rhombohedral Ni4VO8 (space group R3m); r2SCAN; average volume per atom 10 Å^3/atom
orthorhombic SrLaY4O8 (space group Pmn21); r2SCAN; average volume per atom 15 Å^3/atom
Ba3SnO5 (space group P4/mmm), (110) surface; r2SCAN; surface energy γ 0.8 J m-2
cubic Lu2O3; DD-r²SCANH with spin-orbit coupling; smallest vertical gap relative to the band gap Eg, both from DD-r2SCANH 0.00 eV
hexagonal Zr2Ta2C3As (space group P63/mmc), rich: C; PBEsol; surface energy γ of the lowest-energy face in its most stable termination at the carbon-rich limit 0.93 J m-2; work function of the most stable termination of the lowest-energy surface in the C-rich limit 5.29 eV
cubic Li3TaTe4 (space group P-43m); r²SCAN+rVV10; modulus of elasticity in shear 4 GPa; Young's modulus (Y) 11 GPa
Ga4Ge3O12 (space group Pnma); HSE06 with spin-orbit coupling where it matters, at 300 K; conduction-band DOS effective mass from HSE06 0.32 m₀
tetragonal ordered GeTe0.4S1.6 (space group P-4); r2SCAN; average volume per atom 38 Å^3/atom
Cs2Rb2CaIn2As4 (space group Pccm); HSE06; calculated min. direct gap 1.28 eV
tetragonal Sr2TiVO6 (space group I4/mmm); HSE06; heat of formation -3.1 eV per atom
monoclinic Ca2Sn3O8 (space group C2/m); r2SCAN; average volume per atom 14 Å^3/atom
chalcopyrite LiAlTe2; r2SCAN; K0 30 GPa
orthorhombic SrIrZn (space group Cmcm); r2SCAN; density 9.02 g/cm3; energy relative to competing phases 61 meV/atom; E_coh 3.78 eV per atom; DOS at the Fermi level 0.45 per eV per atom
tetragonal ordered In0.5Ga0.5N (space group P-4m2); HSE06; calculated min. direct gap 1.20 eV; calculated electronic band gap Eg with SOC included 1.20 eV; density 6.63 g/cm3; energy relative to competing phases 96 meV/atom; vs experimental value: In0.5Ga0.5N (alloy, wurtzite, P63mc): band gap 1.75 eV (film, 295 K, optical absorption)
monoclinic Sc6C4O (space group C2/m); r2SCAN; density 3.57 g/cm3; energy relative to competing phases 47 meV/atom; E_coh 6.36 eV per atom; DOS at the Fermi level 0.04 per eV per atom
(111) orthorhombic MoGaGe surface (space group Fdd2); r2SCAN; ΔE_ads of undissociated CO at the r²SCAN level -1.60 eV